First-principles data

Calculations on Mg2Zn3O5 (Imm2) with PBEsol yield a volume of 11.8 Å³/atom. Calculations on Pb3Sn3Se4S2 (P1) with r2SCAN+rVV10 yield a mean distance from S to its 3 nearest neighbours of 2.760 Å. With HSE06, we obtain for TaWMo4 (P-3m1) a computed band gap of 0.00 eV. Calculations on Na2InGaH4 (Amm2) with PBEsol yield a computed smallest direct gap of 1.022 eV. Calculations on SrZrRh2 (P4/mmm) with MS0 yield a formation energy of -0.54 eV/atom. Calculations on In3GaAlP5 (R3m) with LDA yield a computed band gap of 0.76 eV. Calculations on Sn2TiS3Se3 (P3m1) with rVV10 (remark: without LO-TO splitting) yield a highest zone-center phonon frequency of 314 cm-1. Calculations on ZnIn3AsSe4 (P1) with HSE06 yield a computed smallest direct gap of 1.674 eV. With LDA, we obtain for L12 Fe3Ga ([001]–[110] shear strain: +4.5%) a density of states within about 0.2 eV of the Fermi level of 0.479 states/eV per atom, a mean Fermi velocity of 2.887 10⁵ m/s, a spin polarisation near the Fermi level of -27.48 %, a largest spin moment on one atom of 2.355 μB, an energy relative to the unstrained cell of 10.26 meV/atom and a shear stress of 6.394 GPa. In experiments on unstrained Fe3Ga (Fm-3m), the ordered moment is 2.18 μB (for Fe, 298 K, site D). Calculations on CdHg4SSe4 (Imm2) with HLE17 yield a computed smallest direct gap of 0.220 eV. Calculations on gallium oxide (Ga2O3) (Pnma) with r2SCAN yield a mean electronic relative permittivity of 3.549 and a long-wavelength refractive index (mean over directions) of 1.884. Measurements on Ga2O3 (C2/m) find a refractive index of 1.93. Measurements on Ga2O3 (β, C2/m) find an electronic permittivity of 3.57. Calculations on Li3SbSeS3 (Cm) with PET-OMat-S+D3(BJ) (machine-learned potential) yield a formation energy of -0.91 eV/atom. Calculations on RuAlO4 (P21/c) with HSE12s yield a net magnetic moment of 0.17 μB/atom. Calculations on Li2InGaSe4 (I-4) (at 4.5 GPa) with r2SCAN (remark: without LO-TO splitting) yield a highest zone-center phonon frequency of 438 cm-1. Calculations on Ba4NiZn (P4/mmm) with r2SCAN yield a density of 4.613 g/cm³, a mean distance to the nearest neighbour of 3.375 Å, a lattice constant a of 3.985 Å and a lattice constant c of 15.26 Å. With r2SCAN, we obtain for InFeBr6 (P-1) a net magnetic moment of 0.00 μB/atom. Calculations on CsKH2S2 (Pm) with PBEsol yield a volume of 26.5 Å³/atom. Calculations on Ti2IrAg (P4/mmm) (constrained to the Sc2IrAg lattice) with r2SCAN yield a lowest optical phonon at the zone centre (negative if imaginary) of -61.72 cm⁻¹. With PBEsol, we obtain for layered perovskite K2SrTa2O7 (external pressure of 12 GPa) a lowest optical phonon at the zone centre (negative if imaginary) of 69.70 cm⁻¹, a mean electronic relative permittivity of 4.277, a long-wavelength refractive index (mean over directions) of 2.068 and a birefringence (extraordinary less ordinary index) of -0.106. With r2SCAN+D3(BJ), we obtain for TiMoReS6 (Cm) (external pressure of 4.5 GPa) a lattice constant a of 14.72 Å, a lattice constant b of 3.151 Å, a lattice constant c of 6.810 Å, a density of 5.801 g/cm³, a mean distance to the nearest neighbour of 2.370 Å and a shortest distance from Ti to its first shell of neighbours of 2.366 Å. With optB88-vdW, we obtain for HfTa3CN3 (P3m1) a density of states within about 0.2 eV of the Fermi level of 0.373 states/eV per atom. Calculations on Na3Ag2AuF6 (C2/m) with PBEsol yield a mean electronic relative permittivity of 3.505 and a long-wavelength refractive index (mean over directions) of 1.872. Calculations on FrRb3I4 (Cmmm) with DD-RSH-CAM yield a computed smallest direct gap of 6.397 eV. With HSE06, we obtain for gamma-TaNO a computed smallest direct gap of 3.672 eV. When it is measured, the smallest direct gap is 2.59 eV (powder, optical).